MACE-MPA-0+D3(BJ) (machine-learned potential) gives nevskite (BiSe) an atomic volume of 29.3 A^3/atom. When BiSe (Fm-3m) is measured, the volume is 26.87 Å³/atom (diffraction).